Simulation summary

We ran DFT-HSE06 on holmium oxide [No. 12] and found that its lattice contribution to the a-axis thermal conductivity at room temperature (HSE06 + BTE) is 3.71 W m⁻¹ K⁻¹, its lattice thermal conductivity κ<sub>b</sub> at room temperature from HSE06 BTE calculations is 4.87 W m⁻¹ K⁻¹, its c-axis κ<sub>l</sub> at room temperature obtained by solving the BTE at the HSE06 level is 3.53 W m⁻¹ K⁻¹, its Λ at κ<sub>cum</sub>/κ<sub>L</sub> = 0.5 (HSE06 phonon BTE, 300 K) is 26.2 nm, its mean phonon thermal conductivity κ<sub>ph</sub> at room temperature for isotopically pure material (Boltzmann transport, HSE06) is 4.05 W m⁻¹ K⁻¹ and its four-phonon scattering fraction for heat-carrying phonons at room temperature (BTE, HSE06) is 12.5 %.
When KInTe<sub>2</sub>(100) [No. 140] is calculated with r2SCAN+rVV10, the surface formation energy is 0.3 J m-2.
We ran Boltzmann equation in the hybrid HSE06 on MgCd<sub>2</sub>(PO<sub>4</sub>)<sub>2</sub> [No. 2] and found that its off-diagonal share of the phonon thermal conductivity at room temperature calculated with HSE06 is 9.45 %, its κ<sub>ph</sub> anisotropy ratio (max/min, 300 K, HSE06-BTE) is 1.56, its smallest principal value of the HSE06 BTE lattice thermal conductivity tensor at room temperature is 2.37 W m⁻¹ K⁻¹, its HSE06 average phonon linewidth-to-frequency ratio at room temperature is 3.3 % and its average κ<sub>L</sub> at room temperature (HSE06, BTE) is 2.93 W m⁻¹ K⁻¹.
We ran DFT-r2SCAN on Mg2Hg [Pnma] and found that its V/N is 21 Å3/atom. As measured, it has a volume of 21.05 Å³/atom (diffraction).